With DFT (PBEsol), we obtain for rhombohedral LiFeO2 in R-3m a magnetization M of 0.25 Bohr magnetons per atom. With DFT (PBEsol), we obtain for BaPtBi in P213 a mass density of 9.523 g/cc, an average nearest-neighbor distance ⟨dNN⟩ of 2.885 Å, a cell length a of 7.228 Å and a mean bond length between the Bi site and its 3 nearest neighbours of 2.696 Å. Calculations on hexagonal MoAs in P63/mmc (on the lattice of MoP) with DFT (PBEsol) yield an electronic density of states near the Fermi level (within about 0.2 eV) of 0.408 states/eV per atom. Calculations on trigonal LaYO3 in P3m1 (+2.4% uniaxial strain along [1-100]) with DFT (PBEsol) yield a calculated VBM–CBM gap of 3.92 eV. Calculations on orthorhombic TiSO5 in Pnma (-0.8% biaxial strain in the (001) plane) with DFT (PBEsol) yield an E_strain of 1.220 meV/atom and a ⟨σ∥⟩ (tension positive) of -1.490 GPa. With PET-MAD-S 1.6 (machine-learned potential), we obtain for hexagonal Cu2V3S6Te in P-62m (remark: without LO-TO splitting) a maximum zone-center phonon frequency (no LO-TO splitting) of 474 cm⁻¹. With SevenNet-l3i5 (machine-learned potential), we obtain for cubic MgZnSc4O8 in F-43m (-1.2% uniaxial strain along [001]) an E_strain of 0.754 meV/atom and an applied uniaxial stress (σ > 0 for tension) of -1.624 GPa. With DFT (PBEsol), we obtain for cubic Rb2SnBr6 (at 4 GPa) (remark: without LO-TO splitting) a maximum zone-center phonon frequency (no LO-TO splitting) of 234 cm⁻¹. With vdW-DF2, we obtain for orthorhombic AuIn4 in Ccce (-2% biaxial strain in the (010) plane) an electronic density of states near the Fermi level (within about 0.2 eV) of 0.508 states/eV per atom and a ⟨σ∥⟩ (tension positive) of -0.784 GPa. Calculations on orthorhombic SnGeSi2O8 in Imm2 (+2% biaxial strain in the (010) plane, other dimensions held) with DFT-LDA yield a calculated VBM–CBM gap of 1.99 eV. With DFT (PBE), we obtain for orthorhombic ZrCrGe2 in Immm a cell length a of 5.261 Å, a b-axis length of 8.197 Å and a c-axis lattice parameter of 17.88 Å. Calculations on monoclinic AgLiH2O2 in Pm with DFT (r2SCAN) yield a calculated lowest direct bandgap of 1.968 eV. Calculations on rhombohedral Zn3InAlO6 in R3m (-1.2% uniaxial strain along [1-100]) with PET-OMat-S (machine-learned potential) yield a mean atomic volume of 11.9 Å³ per atom. Calculations on monoclinic AlNbO4 in C2/m (+2.4% uniaxial strain along [100], other dimensions held) with revPBE yield an E_strain of 5.476 meV/atom and an applied uniaxial stress (σ > 0 for tension) of 5.777 GPa. With DFT (PBEsol), we obtain for tetragonal La2NiTi3O10 in I-4m2 (+1.5% biaxial strain in the (110) plane) a mean atomic volume of 11.8 Å³ per atom. Calculations on TaNbN2 in P-6m2 with DFT (PBE) yield a cell length a of 2.977 Å, a c-axis lattice parameter of 5.597 Å, a mass density of 11.67 g/cc and an average nearest-neighbor distance ⟨dNN⟩ of 2.214 Å. Calculations on hexagonal SiO2 in P6222 with DFT-LDA yield a mean atomic volume of 13.6 Å³ per atom. Measurements on SiO2 (P6222) find a volume of 13.23 Å³/atom (diffraction). With MACE-MPA-0 (machine-learned potential), we obtain for hexagonal CsSr2AsCl2 in P-6m2 an elastic tensor component C44 of 7.62 GPa. With DFT-LDA, we obtain for rhombohedral Li7TaO6 in R3 (+1.5% uniaxial strain along [0001]) a mean atomic volume of 8.8 Å³ per atom. With DFT (PBE), we obtain for gamma-TiAl in P4/mmm a mean atomic volume of 16.2 Å³ per atom. With DFT (PBE), we obtain for In3GaN4 in P3m1 (-1.6% uniaxial strain along [0001]) a strain averaged over the two transverse directions of 0.436 %. With optB88-vdW, we obtain for ZrPtS4 in C2/m (+0.75% biaxial strain in the (100) plane) a calculated VBM–CBM gap of 0.38 eV. With DFT (r2SCAN), we obtain for hexagonal WN in P63mc (+2% biaxial strain in the (0001) plane) a cell length a of 2.961 Å, a c-axis lattice parameter of 6.351 Å, a mass density of 13.62 g/cc, an average nearest-neighbor distance ⟨dNN⟩ of 1.987 Å, a shortest W nearest-neighbour distance of 1.987 Å and a longest W–X distance (X = first-shell neighbor) of 2.082 Å. Measurements on unstrained WN (hexagonal, P-6m2) find a density of 15940 kg/m³. Calculations on rhombohedral CdCoO2 in R-3m (-3.6% biaxial strain in the (11-20) plane) with hybrid DFT (HSE06) yield a largest local magnetic moment (spin contribution) of 2.579 μB. Calculations on hexagonal Sc2GaAlO6 in P-6m2 with B3LYP yield a calculated VBM–CBM gap of 5.35 eV. Calculations on ZnSiN2 in P3m1 (at 3 GPa) with DFT-LDA (remark: without LO-TO splitting) yield a maximum zone-center phonon frequency (no LO-TO splitting) of 1032 cm⁻¹. Calculations on trigonal Sn3N4 in P31c (+2.4% uniaxial strain along [1-100]) with SevenNet-l3i5 (machine-learned potential) yield a mean atomic volume of 17.7 Å³ per atom. Calculations on rhombohedral InGaCdO4 in R3m (on the lattice of InGaZnO4) with HSEsol yield a calculated lowest direct bandgap of 2.412 eV. Calculations on monoclinic YGa2AlN4 in Pm (+1.6% biaxial strain in the (001) plane) with GW (G0W0 from PBE) yield a calculated lowest direct bandgap of 2.775 eV. With DFT (PBEsol), we obtain for tetragonal CoPt2Ni3Si6 in P4mm (+1% biaxial strain in the (001) plane) an electronic density of states near the Fermi level (within about 0.4 eV) of 0.300 states/eV per atom, an E_strain of 2.479 meV/atom and a ⟨σ∥⟩ (tension positive) of 3.245 GPa. With PET-MAD-S 1.6+D3(BJ) (machine-learned potential), we obtain for In4AlAs5 in R3m a frequency of the lowest Γ-point optical mode (negative values denote imaginary frequencies) of 32.14 cm⁻¹. With MACE-MPA-0 (machine-learned potential), we obtain for rhombohedral CdZnTi2O6 in R3 (-1% biaxial strain in the (0001) plane) an E_strain of 2.545 meV/atom and a ⟨σ∥⟩ (tension positive) of -3.597 GPa.